DFT results

We ran HSE06 on Ti<sub>2</sub>Bi (#139) and found that its mean density of states in a window of roughly ±0.4 eV centred on E<sub>F</sub> is 0.735 states/eV per atom.

We ran r2SCAN on Ni<sub>4</sub>Au<sub>3</sub>In<sub>3</sub> (#10) and found that its mean density of states in a window of roughly ±0.4 eV centred on E<sub>F</sub> is 0.596 states/eV per atom.

We ran HSE06 on a neutral Ta monovacancy (VTa) (site 1 of 2) in NaSr<sub>2</sub>Ta<sub>3</sub>O<sub>9</sub> (#164) (30-atom simulation cell) and found that its mean density of states in a window of roughly ±0.4 eV centred on E<sub>F</sub> is 0.251 states/eV per atom.

When a Fe substitutional on Ir (FeIr) in IrCoSi (#129) (1/8 substitution) is calculated with r2SCAN (remark: doubtful: the cells may be in different spin or electronic states, so their differences needn't come from the stated change), the mean density of states in a window of roughly ±0.4 eV centred on E<sub>F</sub> is 0.601 states/eV per atom and the cell spin magnetic moment is 14.67 Bohr magnetons.

When a neutral Mo monovacancy (VMo) (next to 4 Mo and 4 Ta) in Ta<sub>2</sub>Mo<sub>3</sub> (#166) (35-atom simulation cell) is calculated with HSE06, the mean density of states in a window of roughly ±0.4 eV centred on E<sub>F</sub> is 0.485 states/eV per atom.

We ran HISS on a Ga substitutional on Zn (GaZn) in Ba<sub>2</sub>CuZnO<sub>4</sub> (#123) (1/4 substitution) (remark: doubtful) and found that its mean density of states in a window of roughly ±0.4 eV centred on E<sub>F</sub> is 0.103 states/eV per atom.

As measured, Fe3Pt (Pm-3m) has an ordered moment of 2.7 μB (for Fe). We ran LDA on L12 Fe<sub>3</sub>Pt and found that its mean density of states in a window of roughly ±0.4 eV centred on E<sub>F</sub> is 1.563 states/eV per atom, its spin polarisation near the Fermi level is -2.71 % and its largest on-site spin moment is 2.379 Bohr magnetons.

We ran vdW-DF on ordered NbMoS<sub>3.5</sub>Se<sub>0.5</sub> (#156) and found that its mean density of states in a window of roughly ±0.4 eV centred on E<sub>F</sub> is 0.374 states/eV per atom.